[PET-OMat-S (machine-learned potential)] Ag1 Al6 Cu2 Ni1 (space group No. 156) (remark: without LO-TO splitting): maximum zone-center phonon frequency (no LO-TO splitting) = 353 1/cm
[r2SCAN] Be1 Mn2 Se2 Te1 (space group No. 156) (remark: not the ground state; without LO-TO splitting): maximum zone-center phonon frequency (no LO-TO splitting) = 496 1/cm
[SevenNet-l3i5 (machine-learned potential)] Co2 Ir1 Zr3 (space group No. 164) (remark: not the ground state; without LO-TO splitting): maximum zone-center phonon frequency (no LO-TO splitting) = 187 1/cm
[PET-OMat-S (machine-learned potential)] C1 V2 W1 (space group No. 63) (remark: without LO-TO splitting): maximum zone-center phonon frequency (no LO-TO splitting) = 544 1/cm
[rVV10] C10H18Br2N4S2Sn (space group P-1), at 6 GPa (remark: doubtful: the cell's symmetry or starting geometry may have kept it from a lower structure; without LO-TO splitting): maximum zone-center phonon frequency (no LO-TO splitting) = 3310 1/cm
[PBEsol] Hf1 Ru2 Ti2 V2 Zr1 (space group No. 115) (remark: not the ground state; without LO-TO splitting): maximum zone-center phonon frequency (no LO-TO splitting) = 238 1/cm
[PBEsol] MgMn2SSe2 (space group Imm2) (remark: not the ground state; without LO-TO splitting): maximum zone-center phonon frequency (no LO-TO splitting) = 323 1/cm
[PBEsol] La1 O6 Sn2 Ta1 (space group No. 148) (remark: without LO-TO splitting): maximum zone-center phonon frequency (no LO-TO splitting) = 753 1/cm
[SevenNet-l3i5 (machine-learned potential)] As1 Bi1 O2 Sr2 Te3 (space group No. 8) (remark: without LO-TO splitting): maximum zone-center phonon frequency (no LO-TO splitting) = 628 1/cm
[MACE-MPA-0 (machine-learned potential)] K2Te5 (space group C2/m) (remark: without LO-TO splitting): maximum zone-center phonon frequency (no LO-TO splitting) = 137 1/cm
[PET-OMat-S (machine-learned potential)] Cd1 Hg1 S1 Te1 (space group No. 160) (remark: without LO-TO splitting): maximum zone-center phonon frequency (no LO-TO splitting) = 241 1/cm
[PBEsol] Bi1 H1 In1 Rb1 (space group No. 156) (remark: without LO-TO splitting): maximum zone-center phonon frequency (no LO-TO splitting) = 1360 1/cm
[MACE-MPA-0 (machine-learned potential)] Cu1 S2 Sc4 Se1 (space group No. 10) (remark: without LO-TO splitting): maximum zone-center phonon frequency (no LO-TO splitting) = 299 1/cm
[PET-OMat-S (machine-learned potential)] C1 Ca1 Fe1 (space group No. 129) (remark: without LO-TO splitting): maximum zone-center phonon frequency (no LO-TO splitting) = 580 1/cm
[PET-OMat-S (machine-learned potential)] ScTiFe2 (space group P4/mmm) (remark: without LO-TO splitting): maximum zone-center phonon frequency (no LO-TO splitting) = 315 1/cm
[PET-OMat-S (machine-learned potential)] Ba1 Pb2 Se1 Te2 (space group No. 71) (remark: without LO-TO splitting): maximum zone-center phonon frequency (no LO-TO splitting) = 119 1/cm
[MACE-MPA-0 (machine-learned potential)] YAgCuCd (space group F-43m) (remark: without LO-TO splitting): maximum zone-center phonon frequency (no LO-TO splitting) = 147 1/cm
[PBEsol] Na2TlAsO4 (space group I-42m) (remark: without LO-TO splitting): maximum zone-center phonon frequency (no LO-TO splitting) = 766 1/cm
[MACE-MPA-0 (machine-learned potential)] AgCuSe2 (space group P21/c) (remark: without LO-TO splitting): maximum zone-center phonon frequency (no LO-TO splitting) = 230 1/cm
[MACE-MPA-0 (machine-learned potential)] Al4 Fe7 In1 (space group No. 164) (remark: without LO-TO splitting): maximum zone-center phonon frequency (no LO-TO splitting) = 315 1/cm
[SevenNet-l3i5 (machine-learned potential)] Au1 Ba2 Pd4 Sb3 (space group No. 115) (remark: without LO-TO splitting): maximum zone-center phonon frequency (no LO-TO splitting) = 145 1/cm
[MACE-MPA-0 (machine-learned potential)] Cd1 Ga2 O6 Si1 (space group No. 146) (remark: without LO-TO splitting): maximum zone-center phonon frequency (no LO-TO splitting) = 760 1/cm
[r2SCAN] InAlNAs (space group Pmm2) (remark: without LO-TO splitting): maximum zone-center phonon frequency (no LO-TO splitting) = 595 1/cm
[SevenNet-0 (machine-learned potential)] La5CSe4 (space group I4) (remark: without LO-TO splitting): maximum zone-center phonon frequency (no LO-TO splitting) = 248 1/cm
[PET-OMat-S (machine-learned potential)] YCuZnGe2 (space group I4mm) (remark: without LO-TO splitting): maximum zone-center phonon frequency (no LO-TO splitting) = 251 1/cm
[PBEsol] O1 P2 Yb4 (space group No. 139) (remark: without LO-TO splitting): maximum zone-center phonon frequency (no LO-TO splitting) = 443 1/cm
[PET-OMat-S (machine-learned potential)] CdRuGa (space group Cmcm) (remark: without LO-TO splitting): maximum zone-center phonon frequency (no LO-TO splitting) = 283 1/cm
[HSE06] Au4 Ge3 La1 (space group No. 123) (remark: without LO-TO splitting): maximum zone-center phonon frequency (no LO-TO splitting) = 243 1/cm
[PET-OMat-S+D3(BJ) (machine-learned potential)] Mg3Be3Se5Te (space group P3m1) (remark: without LO-TO splitting): maximum zone-center phonon frequency (no LO-TO splitting) = 558 1/cm
[PBEsol] 36H-SiC (remark: without LO-TO splitting): maximum zone-center phonon frequency (no LO-TO splitting) = 949 1/cm; vs expt.: SiC (3-layer polytype, F-43m): highest zone-centre phonon 795 cm⁻¹ (Raman)
[PET-OMat-S (machine-learned potential)] Cu5 Mg1 Sn1 (space group No. 123) (remark: without LO-TO splitting): maximum zone-center phonon frequency (no LO-TO splitting) = 316 1/cm
[MACE-MPA-0 (machine-learned potential)] NbMnPd6 (space group P4/mmm) (remark: without LO-TO splitting): maximum zone-center phonon frequency (no LO-TO splitting) = 205 1/cm